Simulation summary

We ran r2SCAN+U on the vanadium oxide VO (space group P6_3/mmc, #194) and found that its shear modulus G is 107.2 GPa. We ran DFT-PBE on Sr5Sb3H (space group P63/mcm) and found that its magnetic moment per atom is 0.00 μB/atom. We ran DFT-r2SCAN on AcCl2F (space group P6_3/mmc, #194) and found that its electronic part of the relative permittivity (ε_el) is 2.97. We ran DFT-r2SCAN on the strontium platinum hydride Sr2PtH4 (space group I4/mmm, #139) and found that its ion-clamped dielectric constant (r²SCAN) is 7.74. When the potassium chromium arsenide KCrAs (space group P4/nmm, #129) is calculated with DFT-r2SCAN, the formation energy per atom is -0.43 eV atom⁻¹. When Hf2Zr2In intermetallic (space group Cmmm, #65) is calculated with DFT-r2SCAN, the formation energy per atom is -0.20 eV atom⁻¹. We ran DFT-r2SCAN on the lithium osmium oxide Li5OsO6 (space group C2/m, #12) and found that its largest local moment is 0.41 μB, its magnetisation μ_0M is 0.00 T and its energy of the lowest non-ferromagnetic order relative to the ferromagnetic state is -2 meV per magnetic atom. We ran DFT-r2SCAN on the sodium lead fluoride NaPbF3 (space group R3c, #161) and found that its magnetic moment per atom is 0.00 μB/atom. We ran DFT-PBE on BaMg2Ag2 intermetallic (space group I4/mmm, #139) and found that its V/N is 27.1 Å^3/atom. When the barium lead chloride BaPb2Cl6 (space group P-62m, #189) is calculated with G₀W₀@r2SCAN (with r2SCAN's spin-orbit coupling added), the calculated E_g^dir (G0W0+SOC) is 4.63 eV and the calculated energy difference between the lowest direct and fundamental quasiparticle gaps (G₀W₀ including spin–orbit coupling) is 0.10 eV. We ran DFT-PBE on Pd3In7 intermetallic (space group Im-3m, #229) and found that its calculated density is 8.40 g/cm^3, its E_hull (compound itself excluded from the hull) is -34 meV/atom, its cohesive energy is 3.12 eV atom⁻¹ and its density of states at the Fermi level is 0.19 per eV per atom. When the hafnium iron iridium antimonide Hf3Fe2IrSb3 (space group Imm2, #44) is calculated with DFT-PBE, the V/N is 19.9 Å^3/atom. When Cs2NiSbAs (space group Ama2, #40) is calculated with r2SCAN with spin-orbit coupling, the spin splitting at the top of the valence band with the r2SCAN meta-GGA is 0.000 meV, the Rashba parameter at the VBM (r2SCAN) is 0.02 eV Å, the spin splitting at the bottom of the conduction band with the r2SCAN meta-GGA is 27 meV and the valley splitting Δ_v of the valence band edge at the r²SCAN level is 0.000 meV. We ran r2SCAN+rVV10 on the rhenium fluoride ReF4 (space group P2/c, #13) and found that its largest local moment is 1.28 μB, its magnetisation μ_0M is 0.00 T and its energy of the lowest non-ferromagnetic order relative to the ferromagnetic state is -7 meV per magnetic atom. We ran DFT-HSE06 on TaO2Cl2 (space group Cmmm) and found that its calculated energy gap is 1.98 eV. We ran DFT-r2SCAN on FeTiN2 (space group I41/amd) and found that its largest local moment is 3.42 μB, its magnetisation μ_0M is 0.00 T, its abs(P(E_F)) is 0.0 % and its energy of the lowest non-ferromagnetic order relative to the ferromagnetic state is -23 meV per magnetic atom. When FeGe2 (space group I4/mcm) is calculated with DFT-PBEsol, the calculated density is 8.11 g/cm^3 and the density of states at the Fermi level is 0.32 per eV per atom. As measured, it has a density of 7.7 g/cm³ (tetragonal). When the neodymium scandium nitride NdScN2 (space group R-3m, #166) is calculated with DFT-PBE, the shear modulus G is 106 GPa and the Young's modulus (Y) is 260 GPa. When EuTiTaO6 (space group P312) is calculated with DFT-r2SCAN (remark: the magnetic order is undecided), the magnetic moment per atom is 0.67 μB/atom. We ran DFT-PBE on the hafnium tantalum germanide HfTa3Ge (space group P4/nmm, #129) and found that its formation energy per atom is -0.27 eV atom⁻¹. When Li7Sn3 intermetallic (space group P2_1/m, #11) is calculated with DFT-r2SCAN, the magnetic moment per atom is 0.00 μB/atom. When K3Ta3O6(BO3)2 (space group P-62m, #189) is calculated with r2SCAN+rVV10, the V/N is 13.0 Å^3/atom. In the lab, K3Ta3O6(BO3)2 (P-62m) shows a volume of 13.02 Å³/atom (diffraction). We ran DFT-r2SCAN on L12 TiCo3 and found that its formation energy per atom is -0.16 eV atom⁻¹. When KNb(CN)4 (space group P422, #89) is calculated with DFT-PBEsol, the calculated energy gap is 0.26 eV.